{"formula": "Cu3Au-type PtNi3", "case": "-1% isotropic strain within the (110) plane", "xc": "AM05", "N(E) within ~0.2 eV of EF [states/eV per atom]": 1.698, "average band velocity magnitude at EF [10⁵ m/s]": 2.480, "spin polarization around the Fermi energy [%]": -60.84, "maximum spin magnetic moment on a single atom [Bohr magnetons]": 0.645}
{"formula": "Lu2MnNi3Ge4", "sg": "C222", "xc": "SevenNet-0 (machine-learned potential)", "formation energy from the elements [eV atom⁻¹]": -0.6}
{"formula": "Ta2CrRh9", "sg": "P-3m1", "xc": "optB88-vdW", "remark": "doubtful: it includes the strain energy of another functional's geometry", "formation energy from the elements [eV atom⁻¹]": -0.4}
{"formula": "linzhiite (iron disilicide)", "case": "-2% uniaxial deformation along [001]", "xc": "rVV10", "theoretical band gap [eV]": 0.0, "experimental value": "unstrained FeSi2 (β, Cmce): band gap 0.86 eV (quasidirect)"}
{"formula": "ZrNi2Si2", "sg": "#139", "xc": "r2SCAN+rVV10", "mean atomic volume [Å³ per atom]": 13, "experimental value": "volume 13.61 Å³/atom (diffraction)"}
{"formula": "Pb2NH", "sg": "#164", "xc": "PET-MAD-S 1.6 (machine-learned potential)", "C44 [GPa]": 19.71, "ν_VRH": 0.315, "polycrystalline longitudinal sound velocity [km/s]": 2.714, "transverse acoustic velocity vT in polycrystalline form [km/s]": 1.410, "Debye temperature from elastic constants [K]": 180.9}
{"formula": "MgY2ScN", "sg": "P4/mmm", "xc": "r2SCAN", "remark": "without LO-TO splitting", "ω_max(Γ) [cm⁻¹]": 398}
{"formula": "Ir", "sg": "Cmcm", "xc": "TM", "N(E) within ~0.4 eV of EF [states/eV per atom]": 1.207}
{"formula": "Mo2Ru3Ag2Rh", "sg": "#38", "case": "keeping the Mo2Ru3Ir2Rh lattice", "xc": "r2SCAN", "mean NN distance [Å]": 2.634, "average distance from the Ag site to its 12 nearest neighbors [Å]": 2.721}
{"formula": "NaAuF2", "sg": "#166", "xc": "PBEsol", "mean atomic volume [Å³ per atom]": 15}
{"formula": "AlSc3Ru2", "sg": "#123", "xc": "vdW-DF2", "formation energy from the elements [eV atom⁻¹]": -0.7}
{"formula": "MgZnO2", "sg": "C2/m", "case": "-3% uniaxial strain along [010], other dimensions held", "xc": "HSEsol", "theoretical direct band gap [eV]": 4.382, "experimental value": "MgZnO2 (alloy, P63mc): band gap 4.5 eV (film)"}